DFT results

Compound	Space group	System	Functional	Remark	Result	observed
polythene (CH2)	P21/m, #11	-	HSE06+D3	-	cell volume per atom 7.3 Å^3/atom	-
CaSi4C4	R-3m, #166	-	r2SCAN meta-GGA	-	net spin moment 0.00 Bohr magnetons per atom	-
Ba2BiCdO6	R-3	-	r²SCAN+rVV10	-	plasma frequency along the a axis 2.54 eV; intraband plasma frequency for b-axis polarisation 2.54 eV; plasma frequency along the c axis 2.75 eV; largest principal value of the plasma frequency tensor 2.75 eV	-
CaGeP2S6	P1, #1	-	r2SCAN meta-GGA	-	r2SCAN electronic dielectric constant 5.29	-
Pt3Al4Si4	Ibam, #72	(031) surface	r2SCAN meta-GGA	-	surface energy per unit area 1.01 J/m2	-
Sc2NbMo2C4H	R-3m	-	GGA-PBEsol	the magnetic order is undecided	net spin moment 0.04 Bohr magnetons per atom	-
TaNbO2I4	P1	-	r²SCAN+rVV10	-	E_f -1.47 eV per atom	-
chalcopyrite CuInS2	I-42d	-	DD-r²SCANH with spin-orbit coupling	-	energy by which the lowest direct gap exceeds the band gap with the DD-r2SCANH functional 0.00 eV	-
SrBeSi	P63/mmc, #194	-	r2SCAN meta-GGA	-	shear modulus μ 50 GPa; elastic modulus 117 GPa	-
Gd4MgRu	F-43m	-	r2SCAN meta-GGA	-	volumetric mass density 7.53 g/cm³; ΔE vs. competing phases -16 meV atom⁻¹; cohesion energy 4.22 eV per atom; Fermi-level density of states 0.75 per eV per atom	-
Na3MgP	P4/nmm, #129	-	r2SCAN meta-GGA	-	net spin moment 0.00 Bohr magnetons per atom	-
Hg2BeTe3	Imm2, #44	-	Meep, on r²SCAN with the gap of HSE06	-	wire grid polarizer contrast ratio at 248 nm 35.3 dB; 248 nm transmittance as a wire-grid polarizer 44 %	-
hafnium oxysulfide (HfOS)	R3m, #160	-	r²SCAN+rVV10	-	bulk modulus B0 143 GPa	-
monoclinic NiP2	C2/c	-	r2SCAN meta-GGA	-	cell volume per atom 14.7 Å^3/atom	volume = 14.50 Å³/atom (diffraction)
MgNb2O4	R3m, #160	-	r²SCAN+rVV10	-	net spin moment 0.00 Bohr magnetons per atom	-
ZnGa2SiN4	I-42m	-	r²SCAN+rVV10	-	bulk modulus B0 211 GPa	-
CsLaIn4I8	P1, #1	-	r2SCAN meta-GGA	-	r2SCAN electronic dielectric constant 5.60	-
Ca4MgS5	I4/mmm, #139	(110) surface	r2SCAN meta-GGA	-	surface energy per unit area 0.46 J/m2	-
delta-tungsten mononitride	-	-	r2SCAN meta-GGA	-	volumetric mass density 16.13 g/cm³; ΔE vs. competing phases 326 meV atom⁻¹; cohesion energy 6.53 eV per atom; Fermi-level density of states 0.49 per eV per atom	density = 15940 kg/m³, or 15.94 g/cm³ (hexagonal)
PaO2Br	Cmcm, #63	-	r2SCAN meta-GGA	-	optical dielectric constant 4.33; lowest optical phonon frequency ω_opt(Γ) 37 1/cm; maximum phonon frequency ω_max at Γ (with NAC) 774 1/cm; average frequency of the IR-active modes 166 1/cm	-
In4S5	I4/m, #87	wavelength: 633, thickness: 10	r2SCAN meta-GGA	-	variation of reflectance R with polarisation at 633 nm 12 points; red-green coordinate a* minus yellow-blue coordinate b* 21	-
InAlS2	I4/mcm	-	r²SCAN+rVV10	-	net spin moment 0.00 Bohr magnetons per atom	-
BeGeN2	Pna21, #33	-	r2SCAN meta-GGA	-	net spin moment 0.00 Bohr magnetons per atom	-
Ba4ZrO6	R-3c, #167	-	r2SCAN meta-GGA	-	shear modulus μ 39 GPa; elastic modulus 101 GPa	-
silicon nitride (Si3N4)	P3, #143	-	G0W0@r²SCAN	-	computed difference between the direct and fundamental G0W0 band gaps without excitonic effects 0.00 eV	-
BaFeN3	Cmcm	-	GGA-PBEsol	the magnetic order is undecided	max. atomic moment 0.16 μ_B; net magnetization 0.00 T; absolute value of the spin polarization at EF 0.00 %; magnetic energy difference ΔE = E_other − EFM (lowest-energy other order) -3 meV per magnetic atom	-
LuAgMgTe3	P63mc, #186	temperature: 600, bands: hse06, carriers: electrons, doping: 19	perturbation theory (r²SCAN)	-	electronic dielectric constant supplied to AMSET 7.2	-
Cu11CoIn4S16	P-4m2, #115	-	r²SCAN+rVV10	-	shear modulus μ 23 GPa; elastic modulus 63 GPa	-
LaCrO3	Pnma	temperature: 300	Boltzmann equation in r²SCAN	-	average phonon broadening relative to mode frequency at 300 K from the BTE with the r2SCAN functional 2.00 %; wave-like tunneling fraction of the lattice thermal conductivity at 300 K from the Boltzmann transport equation with r2SCAN 7.00 %	-
La2MgC4	P4/mbm	-	r2SCAN meta-GGA	-	cell volume per atom 15.5 Å^3/atom	-
ThTeSe2	P21/m	-	an optimally tuned hybrid (PBE-based, with a spin-orbit correction)	-	computed smallest vertical gap minus fundamental gap at the optimally tuned hybrid level 0.06 eV	-
Nb2Mo2C3	C2/c	-	r2SCAN meta-GGA	-	net spin moment 0.00 Bohr magnetons per atom	-